{"formula": "NaLiMgSe2", "sg": "#119", "xc": "LDA", "V/N [A^3/atom]": 21.7}
{"formula": "Y2In2Se5S", "sg": "#8", "xc": "vdW-DF3-opt2", "V/N [A^3/atom]": 28.0}
{"formula": "NaBaSF", "sg": "#129", "case": "uniaxial strain ∥ [001]: +3.6%", "xc": "r2SCAN+D3(BJ)", "V/N [A^3/atom]": 22.5}
{"formula": "Au4H4Se3S", "sg": "#8", "xc": "HSE06+D3(BJ)", "V/N [A^3/atom]": 19.2}
{"formula": "Sn4SiGe3", "sg": "#25", "xc": "GFN1-xTB (tight binding)", "V/N [A^3/atom]": 28.3}
{"formula": "SrN6", "sg": "#70", "case": "P = 5 GPa", "xc": "PET-MAD-S 1.6 (machine-learned potential)", "V/N [A^3/atom]": 13.5}
{"formula": "Ca2Co3Au", "sg": "#166", "xc": "GGA-PBEsol", "V/N [A^3/atom]": 16.2}
{"formula": "SnC7Si4", "sg": "#1", "xc": "GGA-PBEsol", "V/N [A^3/atom]": 12.7}
{"formula": "PbSnSeS", "sg": "#25", "case": "(100) biaxial strain, ε = +3%", "xc": "r²SCAN", "V/N [A^3/atom]": 28.6}
{"formula": "Sr2IrRuFe2Ge4", "sg": "#21", "xc": "GGA-PBEsol", "V/N [A^3/atom]": 18.0}
{"formula": "SrCaMgBiSb", "sg": "#36", "xc": "PET-OMAD-S (machine-learned potential)", "V/N [A^3/atom]": 31.1}
{"formula": "Pt3B", "sg": "#182", "xc": "OFR2", "V/N [A^3/atom]": 13.6}
{"formula": "Ti3InN", "sg": "Pm-3m", "case": "+1% biaxial strain in the (001) plane", "xc": "HSE", "V/N [A^3/atom]": 14.3}
{"formula": "IrCuZnGa", "sg": "#119", "xc": "GGA-PBEsol", "V/N [A^3/atom]": 13.1}
{"formula": "NaLiGeF6", "sg": "#149", "xc": "PET-MAD-S 1.6 (machine-learned potential)", "V/N [A^3/atom]": 11.8}
{"formula": "ZnS", "sg": "#156", "xc": "r²SCAN", "V/N [A^3/atom]": 19.6, "expt.": "ZnS (4-layer polytype, P63mc): volume = 19.81 Å³/atom (diffraction)"}
{"formula": "NbW3Si8", "sg": "#47", "xc": "AM05", "V/N [A^3/atom]": 13.6}
{"formula": "Ag3Cu5", "sg": "#65", "xc": "GGA-PBEsol", "V/N [A^3/atom]": 13.4}
{"formula": "Ti5WIn2", "sg": "I4/mmm", "xc": "r2SCAN+SOC", "V/N [A^3/atom]": 17.7}
{"formula": "A15 Ta3Au", "sg": "#223", "case": "uniaxial strain ∥ [001]: +1%", "xc": "SCAN+rVV10", "V/N [A^3/atom]": 17.2, "expt.": "unstrained Ta3Au (Pm-3n): volume = 17.78 Å³/atom (diffraction)"}
{"formula": "AlIn3Se8", "sg": "Cm", "xc": "PET-OMat-S+D3(BJ) (machine-learned potential)", "V/N [A^3/atom]": 24.7}
{"formula": "Sr4Ag2N", "sg": "I4/mmm", "xc": "r2SCAN+SOC", "V/N [A^3/atom]": 30.7}
{"formula": "BaSeCl", "sg": "#71", "xc": "GGA-PBEsol", "V/N [A^3/atom]": 32.4}
{"formula": "Hf3S2Se3Te", "sg": "#8", "xc": "rVV10", "V/N [A^3/atom]": 25.7}
{"formula": "WMoSi4", "sg": "#129", "xc": "HSE03", "V/N [A^3/atom]": 13.3}
{"formula": "K2PbBr4", "sg": "#12", "xc": "HSE", "V/N [A^3/atom]": 37.3}
{"formula": "PdAg3", "sg": "Pm-3m", "xc": "r²SCAN", "V/N [A^3/atom]": 16.6}
{"formula": "Li4NCl", "sg": "#166", "case": "(0001) biaxial strain, ε = -0.5%", "xc": "PET-OMat-S (machine-learned potential)", "V/N [A^3/atom]": 12.6}
{"formula": "ScAlN2", "sg": "#65", "xc": "LDA", "V/N [A^3/atom]": 12.5}
{"formula": "GeSiC2", "sg": "R3m", "xc": "LDA", "V/N [A^3/atom]": 10.9}
{"formula": "Zr4GeSi", "sg": "I422", "case": "-3% biaxial strain in the (100) plane", "xc": "MACE-MPA-0 (machine-learned potential)", "V/N [A^3/atom]": 19.0}
{"formula": "Cs3Au2I", "sg": "P4/mmm", "xc": "GGA-PBEsol", "V/N [A^3/atom]": 39.4}